r²SCAN run on ordered Hf₀.₅Ti₀.₅Se₁.₅Te₀.₅ (No. 11), Ta substitutional on Ti, 1 in 4 (remark: doubtful: it includes the strain energy of another functional's geometry) finished: substitution energy E_sub = 1.2 eV
r²SCAN run on potassium zirconium telluride (KZrTe₂) (No. 160), (11-20) surface, 8.1 Å film finished: E_vac − E_F = 3.3 eV
GGA-PBEsol run on FePt (iron platinum) (No. 12) finished: net magnetization = 1.6 μ_B/atom; vs experiment: FePt (P4/mmm): saturation moment per atom = 1.7 μB (magnetization)
r2SCAN+rVV10+SOC run on AgCd2InSe4 (I-42m), Hg substituting for Ag, 1 in 4 finished: substitution energy E_sub = 0.7 eV
SG4 run on Ag₃Zn₃In intermetallic (No. 176), neutral Ag vacancy defect, 28-atom cell, from the pure elements (remark: doubtful: it includes the strain energy of another functional's geometry) finished: E_form = 0.8 eV
GGA-PBEsol run on LiMoOsAl intermetallic (No. 216), Cd substitutional on Al, 1 in 8 finished: DOS within ~0.4 eV of E_F = 0.326 states/eV per atom
r2SCAN+SOC run on calcium indium oxide (Ca₆InO₈) (No. 225), neutral Kr interstitial defect, 30-atom cell, from the pure elements (remark: doubtful: it includes the strain energy of another functional's geometry) finished: E_form = 1.8 eV
DD-RSH-CAM run on ZrSe₃ (zirconium triselenide) (No. 11), Pt substitutional on Zr, 25% Pt finished: calculated widest gap in the density of states around E_F = 0.478 eV, calculated E_LUMO − E_HOMO = 0.478 eV; vs experiment: undoped ZrSe3 (ZrSe3 type, P21/m): optical gap = 1.25 eV
r²SCAN run on calcium platinum hydride (CaPtH₄) (No. 71), (100) surface, 3.9 Å film finished: conduction band minimum below the vacuum level = 3.2 eV
GGA-PBEsol run on ordered Hf₀.₇₅Zr₀.₂₅Co (No. 166) finished: DOS within ~0.4 eV of E_F = 0.991 states/eV per atom, spin polarisation of the electronic states near the Fermi level = -5.20 %, highest spin magnetic moment among all atomic sites = 0.636 μ_B
LDA run on Zn₆TeS₅ (No. 157) (remark: doubtful: it includes the strain energy of another functional's geometry) finished: mixing energy relative to ZnTe and ZnS in the P63mc structure = 25.90 meV/atom
GGA-PBEsol run on Hf₂Zr₇ intermetallic (No. 189), Nb substitutional on Zr (11-fold site), 1 in 21 finished: DOS within ~0.4 eV of E_F = 1.174 states/eV per atom
sX-LDA run on potassium gold arsenide (K₃Au₃As₂) (No. 166) finished: hole effective mass m_h* harmonically averaged over directions = 0.574 m0
r2SCAN+SOC run on BaAu₃Ga₂ intermetallic (No. 191), neutral Ga-on-Ba antisite defect, 36-atom cell finished: DOS within ~0.4 eV of E_F = 0.378 states/eV per atom
PBEsol+D3 run on Sr6Sn2O (P21/c), neutral Sr vacancy (site 3 of 3), 36-atom cell, from the pure elements (remark: doubtful: it includes the strain energy of another functional's geometry) finished: E_form = 1.5 eV
HISS+SOC run on K2PdF3Br (Amm2) finished: calculated minimum direct band gap = 3.551 eV
MS1 run on TiAuAl₂ intermetallic (No. 123) finished: DOS within ~0.4 eV of E_F = 0.453 states/eV per atom
HSE run on ordered K₂CuAs₀.₅Sb₀.₅ (No. 38), neutral As-on-Cu antisite defect, 32-atom cell finished: calculated widest gap in the density of states around E_F = 1.076 eV, calculated E_LUMO − E_HOMO = 1.076 eV
r²SCAN run on NbRuRhAl intermetallic (No. 99) finished: cell parameter a = 3.007 Å, c-axis lattice parameter = 6.433 Å, mass per unit volume = 9.246 g cm⁻³, average distance from each atom to its closest neighbor = 2.613 Å, separation of the closest pair of atoms = 2.586 Å
GGA-PBEsol run on MoFe₄ intermetallic (No. 87), neutral Mo vacancy defect, 25-atom cell (remark: doubtful) finished: DOS within ~0.4 eV of E_F = 0.884 states/eV per atom, spin polarisation of the electronic states near the Fermi level = 1.01 %, net spin magnetization integrated over the cell = 41.57 μ_B, highest spin magnetic moment among all atomic sites = 2.354 μ_B
SCAN+rVV10 run on Ag₂Cr₂SiS₆ (No. 12) (remark: not the ground state) finished: highest spin magnetic moment among all atomic sites = 2.935 μ_B
r²SCAN run on yttrium cobalt zinc germanide (Y₂Co₃ZnGe₄) (No. 21), Lu substitutional on Y, 1 in 6 (remark: doubtful) finished: net spin magnetization integrated over the cell = 3.864 μ_B
r²SCAN run on Cs₂Cd₂OSe₂ (No. 12), (010) surface, 6.5 Å film finished: ionization energy = 4.5 eV
HSE run on D019 WIr3 (P63/mmc), Fe substituting for Ir, 1 in 18 finished: substitution energy E_sub = 0.4 eV
EAM (force field) run on FeNi₂ intermetallic (No. 63) (remark: without LO-TO splitting) finished: highest-frequency Γ mode without LO–TO splitting = 449 cm-1
HSEsol run on Au₈Al intermetallic (No. 139), (101) surface, 7.2 Å film finished: calculated VBM–CBM gap = 0.0 eV
GGA-PBEsol run on InGaTe3 (P21/c), (001) surface, 11.0 Å film finished: specific surface energy = 0.3 J/m^2
HISS+SOC run on CuInTe₂ (copper indium telluride) (No. 31), (100) surface, 11.0 Å film finished: calculated VBM–CBM gap = 1.4 eV; vs experiment: bulk CuInTe2 (I-42d): band gap = 1.06 eV
PBEsol+SOC run on Fe2Al (I41/amd), (001) surface, 16.7 Å film finished: net magnetization = 1.4 μ_B/atom
r2SCAN+rVV10 run on copper zinc oxide (Cu₂ZnO₄) (No. 160), neutral Cu vacancy defect (6-fold site), 28-atom cell, from the pure elements finished: E_form = 4.5 eV
r²SCAN run on aluminum carbide (Al₂C) (No. 164), (11-20) surface, 7.7 Å film finished: DOS within ~0.2 eV of E_F = 0.177 states/eV per atom
WC run on ordered In₀.₅Al₀.₅P (No. 122), (110) surface, 4.0 Å film finished: ionization energy = 5.7 eV